With SevenNet-l3i5 (machine-learned potential), we obtain for TaPt [P4/mmm] (remark: without LO-TO splitting) a highest-frequency Γ mode without LO–TO splitting of 168 1/cm. Calculations on Ba2Sr2P2O [I4/mmm] with SevenNet-0+D3(BJ) (machine-learned potential) (remark: without LO-TO splitting) yield a highest-frequency Γ mode without LO–TO splitting of 297 1/cm. Calculations on InB3As4 [Cm] with DFT-r2SCAN (remark: without LO-TO splitting) yield a highest-frequency Γ mode without LO–TO splitting of 659 1/cm. With PET-OMAD-S (machine-learned potential), we obtain for RbScO2 [P4/nmm] (remark: without LO-TO splitting) a highest-frequency Γ mode without LO–TO splitting of 762 1/cm. Calculations on Cd3ZnTe3S [Pmm2] (+2% axial strain along [001] at fixed cross-section) with Stillinger-Weber (force field) (remark: without LO-TO splitting) yield a highest-frequency Γ mode without LO–TO splitting of 385 1/cm. With PET-OMat-S (machine-learned potential), we obtain for Ca2MgNi2 [Immm] (remark: without LO-TO splitting) a highest-frequency Γ mode without LO–TO splitting of 255 1/cm. With PET-OMat-S (machine-learned potential), we obtain for Cd3FeCu2O6 [C2/m] (remark: without LO-TO splitting) a highest-frequency Γ mode without LO–TO splitting of 561 1/cm. Calculations on Zn5SeTe4 [I-4m2] with DFT-PBEsol (remark: without LO-TO splitting) yield a highest-frequency Γ mode without LO–TO splitting of 210 1/cm. Calculations on Na2LiRhH6 [P-3m1] ((0001)-plane biaxial strain: -1.6%) with AM05 (remark: without LO-TO splitting) yield a highest-frequency Γ mode without LO–TO splitting of 1902 1/cm. With rev-vdW-DF2, we obtain for WMoS3Se [P3m1] (+3.6% axial strain along [0001] at fixed cross-section) (remark: without LO-TO splitting) a highest-frequency Γ mode without LO–TO splitting of 453 1/cm. Calculations on In2Al2N3As [Pmm2] (at the lattice parameters of Ga2Al2N3As) with DFT-r2SCAN (remark: without LO-TO splitting) yield a highest-frequency Γ mode without LO–TO splitting of 772 1/cm. Calculations on BaPbLu4O8 [Amm2] ((001)-plane biaxial strain: +1.5%) with DFT-r2SCAN (remark: without LO-TO splitting) yield a highest-frequency Γ mode without LO–TO splitting of 564 1/cm. Calculations on YGa4N5 [I4/m] (on the lattice of ScGa4N5) with DFT-PBEsol (remark: without LO-TO splitting) yield a highest-frequency Γ mode without LO–TO splitting of 710 1/cm. Calculations on YRu2GeSi [I4mm] ((001)-plane biaxial strain: +1%) with DFT-r2SCAN (remark: without LO-TO splitting) yield a highest-frequency Γ mode without LO–TO splitting of 388 1/cm. Experiment gives unstrained AlAs (zinc blende, F-43m) a highest zone-centre phonon of 363 cm⁻¹ (Raman). With DFT-r2SCAN, we obtain for AlAs [P4_2/mnm] (uniaxial [110] strain of -2.4%) (remark: without LO-TO splitting) a highest-frequency Γ mode without LO–TO splitting of 383 1/cm. With PET-OMAD-S (machine-learned potential), we obtain for W4Mo [Fmmm] (uniaxial [010] strain of +1.6%) (remark: without LO-TO splitting) a highest-frequency Γ mode without LO–TO splitting of 230 1/cm. Calculations on HfSe2 [P6_3mc] with rVV10 (remark: without LO-TO splitting) yield a highest-frequency Γ mode without LO–TO splitting of 217 1/cm. Calculations on L12-ordered CoPt3 with EAM (force field) (remark: without LO-TO splitting) yield a highest-frequency Γ mode without LO–TO splitting of 207 1/cm. With DFT-r2SCAN, we obtain for Ba3BPO3 [P63/mmc] (remark: without LO-TO splitting) a highest-frequency Γ mode without LO–TO splitting of 1202 1/cm. As measured, SnO2 (rutile, P42/mnm) has a highest zone-centre phonon of 776 cm⁻¹ (B2g Raman). With DFT-PBEsol, we obtain for SnO2 [I4/m] (remark: without LO-TO splitting) a highest-frequency Γ mode without LO–TO splitting of 718 1/cm. With rVV10, we obtain for W2TiMoS8 [P3m1] (remark: without LO-TO splitting) a highest-frequency Γ mode without LO–TO splitting of 434 1/cm. With DFT-r2SCAN, we obtain for InAlP2 [P-4m2] ((100)-plane biaxial strain: +3%) (remark: without LO-TO splitting) a highest-frequency Γ mode without LO–TO splitting of 417 1/cm. With SevenNet-l3i5 (machine-learned potential), we obtain for ZrRu3B [Pm-3m] (remark: without LO-TO splitting) a highest-frequency Γ mode without LO–TO splitting of 556 1/cm. With r2SCAN+D3(BJ), we obtain for HfPt3S8 [P-3m1] (at the lattice parameters of TiPt3S8) (remark: without LO-TO splitting) a highest-frequency Γ mode without LO–TO splitting of 353 1/cm. With DFT-r2SCAN, we obtain for Li2AgBiI6 [R3] (remark: without LO-TO splitting) a highest-frequency Γ mode without LO–TO splitting of 199 1/cm. Calculations on rock-salt TiC [Fm-3m] (uniaxial [110] strain of +1.5%) with DFT-PBEsol (remark: without LO-TO splitting) yield a highest-frequency Γ mode without LO–TO splitting of 546 1/cm. With PET-OMAD-S (machine-learned potential), we obtain for LaAgMgIn4 [P4/mmm] (remark: without LO-TO splitting) a highest-frequency Γ mode without LO–TO splitting of 194 1/cm. With HSE12, we obtain for Pt2CoAl [P4/mmm] (remark: without LO-TO splitting) a highest-frequency Γ mode without LO–TO splitting of 254 1/cm. With MACE-MPA-0 (machine-learned potential), we obtain for NiAuSn [I4/mmm] (remark: without LO-TO splitting) a highest-frequency Γ mode without LO–TO splitting of 162 1/cm. Calculations on MgIn2SnAs4 [I-42m] ((001)-plane biaxial strain: +1.5%) with DFT-r2SCAN (remark: without LO-TO splitting) yield a highest-frequency Γ mode without LO–TO splitting of 279 1/cm. With DFT-r2SCAN, we obtain for Hf2N2S [P-3m1] (remark: without LO-TO splitting) a highest-frequency Γ mode without LO–TO splitting of 628 1/cm. With PET-OMat-S (machine-learned potential), we obtain for SrAu2GaSn [Imm2] (remark: without LO-TO splitting) a highest-frequency Γ mode without LO–TO splitting of 200 1/cm.